Computed values

Compound  Symmetry  System  Functional  Atomic volume [Å³/atom]  experiment
ordered In0.4Ga0.6N  I-4m2, #119  -  r2SCAN  12.9  -
LiSrZnF6  P312, #149  (0001)-plane biaxial strain: +1.5%  PBEsol  13.5  -
Cd3Sn3BiAs2Sb3  Cm, #8  -  PET-OMAD-S (machine-learned potential)  32.3  -
rock-salt GaTe  Fm-3m, #225  ε_[111] = -2%, uniaxial  rMS-RPBEl  25.0  unstrained GaTe (C2/m): volume = 29.94 Å³/atom (diffraction)
Lu2MoO6  I-42m  -  r2SCAN  13.5  -
AgTlI2  I4/mcm, #140  at p = 3 GPa  PBEsol  28.9  AgTlI2 (I4/mcm) at ambient pressure: volume = 33.30 Å³/atom (diffraction)
Ni2Al2Ge  P-3m1, #164  -  r2SCAN  13.5  -
SrAuBi  I4_1md, #109  -  PBEsol  30.1  SrAuBi (P63/mmc): volume = 28.80 Å³/atom (diffraction)